First-principles data

At the PBE+D3(BJ) level, 1T-SnS₂ (+1% biaxial strain in the (0001) plane) (remark: without LO-TO splitting) shows a highest Γ-point phonon frequency of 325 1/cm. Experiment gives unstrained SnS2 (P-3m1) a highest zone-centre phonon of 339 cm⁻¹ (single crystal, room-temperature far-infrared reflectivity).